MS2 gives OsTe2 (Pa-3) an energy of formation of -0.14 eV per atom.
r2SCAN0 gives half-Heusler ZrCoSb an energy of formation of -0.63 eV per atom.
DFT (r2SCAN) predicts that orthorhombic CaCl2 (Pnnm) has an energy of formation of -2.74 eV per atom. When it is measured, the formation enthalpy is -795.1 kJ/mol (298 K, Kubaschewski thermochemical tables).
PBE+D3 gives half-Heusler MnNiSb an energy of formation of -0.19 eV per atom.
r2SCAN+rVV10 gives 3R-CuCrO2 an energy of formation of -1.79 eV per atom. As measured, CuCrO2 (R-3m) has a formation enthalpy of -670.8 kJ/mol (delafossite 3R, powder, 298 K, third-law analysis of literature emf data with measured heat capacity).
PBE0 gives Ag8SnSe6 (Pmn2_1) (remark: it relaxed far from the starting structure) an energy of formation of -0.26 eV per atom. Experimentally, it has a formation enthalpy of -320.4 kJ/mol (EMF with Ag4RbI5 solid electrolyte).
r2SCAN+rVV10 gives C14 YOs2 an energy of formation of -0.31 eV per atom. Experiment gives it a formation enthalpy of -74.4 kJ/mol (powder, direct synthesis calorimetry at 1473 K).
vdW-DF-cx gives TbB2 (P6/mmm) an energy of formation of -0.63 eV per atom.
rev-vdW-DF2 gives SrHI3O9 (P2_1/c) an energy of formation of -0.97 eV per atom.
r2SCAN+rVV10 predicts that rock-salt NaCl has an energy of formation of -2.15 eV per atom. As measured, it has a formation enthalpy of -411.15 kJ/mol (298.15 K).
vdW-DF2 gives beta-K3AlF6 (I4/m) an energy of formation of -3.48 eV per atom. In the lab, K3AlF6 (I41/a) shows a formation enthalpy of -3358.1 kJ/mol, or -3.4804 eV/atom.
LAK predicts that claudetite (As2O3) has an energy of formation of -1.31 eV per atom. When As2O3 (P21/c) is measured, the formation enthalpy is -654.8 kJ/mol (claudetite (monoclinic)).
BEEF-vdW, with its ensemble's spread gives CsCl-type CsI (Pm-3m) an energy of formation of -1.61 eV per atom. In the lab, it shows a formation enthalpy of -347 kJ/mol (CsCl type).
PBE0 gives TiRh3 (Pm-3m) an energy of formation of -0.81 eV per atom.
r2SCAN+rVV10, corrected for spin-orbit coupling predicts that La4InSbS9 (P41212) has an energy of formation of -1.90 eV per atom.
revPBE gives rutile (TiO2) an energy of formation of -2.85 eV per atom. Measurements on it find a formation enthalpy of -218 kcal/mol, or -3.151 eV/atom (rutile, 298 K).
revPBE gives Pb3Bi(PO4)3 (Cc) an energy of formation of -1.77 eV per atom.
hybrid DFT (HSE06) gives Sb2O5 (C2/c) an energy of formation of -1.23 eV per atom. Experiment gives it a formation enthalpy of -1.44 eV/atom (298 K).
RPBE gives Ba6BiB3S12 (P2_1/c) (remark: it relaxed far from the starting structure) an energy of formation of -1.37 eV per atom.
DFT (r2SCAN) predicts that cubic perovskite CaZrO3 has an energy of formation of -3.40 eV per atom. Experimentally, CaZrO3 (Pnma) has a formation enthalpy of -1765.2 kJ/mol (298 K).
B3LYP gives Rb2Zn3(SeO3)4 (P2_1/c) an energy of formation of -1.31 eV per atom.
BEEF-vdW predicts that RbAuCl4 (C2/c) has an energy of formation of -1.08 eV per atom. In the lab, RbAuCl4 (C2/c) shows a formation enthalpy of -614 kJ/mol (isoperibol solution calorimetry).
BLYP predicts that ErAu2 (I4/mmm) has an energy of formation of -0.97 eV per atom.
HSEsol predicts that B33 ZrNi has an energy of formation of -0.47 eV per atom. As measured, ZrNi (Cmcm) has a formation enthalpy of -0.523 eV per atom (give or take 0.016, by direct synthesis calorimetry).